Calculated properties

orthorhombic TiSi₃C₄ [Amm2] by GFN1-xTB (tight binding) → bulk modulus B_0 183 GPa
tetragonal SrVCoP₂ [I-4m2] by MACE-MPA-0 (machine-learned potential) → bulk modulus B_0 70 GPa
InGa3Sb2As2 [R3m], at 8 GPa by PET-OMAD-S (machine-learned potential) → bulk modulus B_0 89 GPa
tetragonal LaPt₄Al₂ [I4/mmm] by MACE-MPA-0 (machine-learned potential) → bulk modulus B_0 138 GPa
tetragonal Sc₅HfCu₄ [P4/mmm] by DFT (PBEsol) → bulk modulus B_0 93 GPa
hexagonal Mg₂Ga₂O₅ [P6₃/mmc] by DFT (PBEsol) → bulk modulus B_0 160 GPa
Ca4SbS2Cl [I4/mmm], on the lattice of Ca4AsS2Cl by DFT (PBEsol) → bulk modulus B_0 61 GPa
trigonal AuNi₂InSb [P3m1] by r2SCAN meta-GGA → bulk modulus B_0 125 GPa
orthorhombic ordered Ta₀.₅Nb₀.₅Al₃ [Cmmm] by DFT (PBEsol) → bulk modulus B_0 136 GPa
WC [P63/mmc] by r2SCAN meta-GGA → bulk modulus B_0 393 GPa [experimental value: WC (P-6m2): bulk modulus = 384 GPa (multi-anvil XRD equation of state)]
rhombohedral Cr₂SnC [R3m] by MACE-MPA-0 (machine-learned potential) → bulk modulus B_0 107 GPa
orthorhombic ZrTiCu [Cmmm] by DFT (PBEsol) → bulk modulus B_0 125 GPa
tetragonal ScRh₂CoB [P4/mmm] by PET-OMat-S (machine-learned potential) → bulk modulus B_0 181 GPa
RuPt2Ni2Si5 [P4mm] by PET-OMat-S (machine-learned potential) → bulk modulus B_0 184 GPa
Mg2LaTaO6 [R-3] by HSE06 hybrid DFT → bulk modulus B_0 163 GPa
tetragonal Ta₃Ni₄ [I4/mmm] by MACE-MPA-0 (machine-learned potential) → bulk modulus B_0 171 GPa